formula; symmetry; case; experiment; method; remark; result
BaMgAsBr; P4/nmm; -2% biaxial strain in the (110) plane; -; GGA-PBEsol; -; volume per atom 27.5 Å³ per atom
Ag2ZnPbTe4; I-42m; -; -; r²SCAN; -; formation enthalpy -0.22 eV atom⁻¹
CsKGa2Pb2; P4mm; -; -; GGA-PBEsol; -; "crystal density 5.913 g/cc; average nearest-neighbour interatomic distance 3.149 angstrom; cell length a 4.820 angstrom; unit-cell edge length c 8.773 angstrom; ⟨dNN⟩ (Ga site, 4-fold coordination) 2.921 angstrom"
CsPb2F5; I4/mmm; -0.8% uniaxial strain along [100]; -; WC; -; theoretical band gap 3.55 eV
tetragonal perovskite SRO; I4/mcm; -0.5% biaxial strain in the (110) plane; -; r²SCAN; -; strain along the (110) plane normal 0.320 %
HgGeO3; R-3c; -; -; MACE-MPA-0 (machine-learned potential); -; "Hill shear modulus 77.13 GPa; Young's modulus (Voigt–Reuss–Hill average) 200.5 GPa; highest phonon frequency at q = 0 for the cell used in the calculation 605.3 cm^-1; Voigt-Reuss-Hill Poisson ratio ν_VRH 0.299; polycrystalline longitudinal sound velocity 5.356 km/s; transverse wave speed cT in a polycrystalline solid 2.866 km/s"
CaRh2GaGe; I4mm; -; -; GGA-PBEsol; -; ρ(300 K) 15.9 uOhm cm
Cs2Ac2SeS3; Pm; +1.6% uniaxial strain along [100], other dimensions held; -; r²SCAN; without LO-TO splitting; ω_max(Γ) 228 cm^-1
Au2Ga2Se3S; Cm; -; -; HSE; doubtful: it includes the strain energy of another functional's geometry; E_mix (ref. AuGaSe2 and AuGaS2, both I-42m) 1.963 meV/atom
anatase titania; I41/amd; -0.8% biaxial strain in the (001) plane; unstrained TiO2 (I41/amd): volume = 11.37 Å³/atom (298 K, diffraction); PET-OMat-S (machine-learned potential); -; volume per atom 11.7 Å³ per atom
Cs4Na2Li2Te3Se; Fmm2; -; -; r2SCAN+D3(BJ); -; directionally averaged hole effective mass (harmonic mean) 0.935 m0
WIrRh2; Cmcm; -; -; HSE; -; theoretical band gap 0.00 eV
C15 TaV2; Fd-3m; -1.6% biaxial strain in the (111) plane; unstrained TaV2 (Fd-3m): volume = 15.29 Å³/atom (diffraction); HISS; -; volume per atom 14.5 Å³ per atom
ordered Ga0.5In0.5As; R-3m; -; -; PET-MAD-S 1.6 (machine-learned potential); -; volume per atom 20.9 Å³ per atom
Ni2CuAl3; P-3m1; -; -; DFT-LDA; -; density of electronic states g(E) within roughly 0.2 eV on either side of the Fermi level 0.248 states/eV per atom
NaGaIn2F6; R-3m; -; -; r2SCAN+SOC; -; directionally averaged hole effective mass (harmonic mean) 1.875 m0